| Compound | Symmetry | System | Method | Remark | Result | lab value |
|---|---|---|---|---|---|---|
| TaSSe | P6_3mc, #186 | neutral hydrogen interstitial defect (H_{i}), 24-atom supercell, elemental reference states | rev-vdW-DF2 | doubtful: it includes the strain energy of another functional's geometry | formation energy 0.63 eV | - |
| Fe3NiAs8 | P2/m, #10 | - | DFT (PBE) | - | density of states within about 0.4 eV of the Fermi level 0.350 states/eV per atom; spin polarisation near the Fermi level 18.92 %; largest spin moment on one atom 0.537 μB | - |
| PTO (PbTiO3) | R3m, #160 | - | DFT (PBE) | - | volume 12.9 Å³ per atom | PbTiO3 (P4mm): volume 12.66 Å³/atom (90 K, diffraction) |
| Cd2AsBr | P3m1 | (11-20) surface, 4.2 Å film | DFT (PBEsol) | - | ionization potential 5.28 eV | - |
| AlCu | - | slab model of the (11-20) surface, about 10 Å thick, with tin in place of the outermost aluminum | LDA+SOC | - | work function 4.53 eV | - |
| PdNiGeSi | Pmn21 | - | PET-OMat-S (machine-learned potential) | - | bulk modulus 136 GPa | - |
| carbon (C) | Fd-3m, #227 | - | DFT-LDA | - | volume 5.5 Å³ per atom | volume 5.67 Å³/atom (313 K, diffraction) |
| Ti2CuAl | P4/mmm, #123 | - | DFT-LDA | - | density of states within about 0.4 eV of the Fermi level 0.998 states/eV per atom | - |
| Al2NP | P3m1 | - | MACE-MPA-0+D3(BJ) (machine-learned potential) | - | formation energy -0.83 eV per atom | - |
| TiGa3 | Pm-3m, #221 | (111) face, t_film = 6.8 Å | PET-OMat-S (machine-learned potential) | - | surface energy 0.69 J/m² | - |
| Sc3InN4 | Cmmm, #65 | substitutional oxygen impurity at the nitrogen site (O_{N}) (next to 2 In and 4 Sc), 1 of 16 replaced | DFT-LDA | - | substitution energy -2.86 eV | - |
| Hf2N2ClBr | R3m, #160 | free-standing 2D crystal, 1 layer thick | PBE+D3(BJ) | doubtful | ionization potential 6.31 eV | - |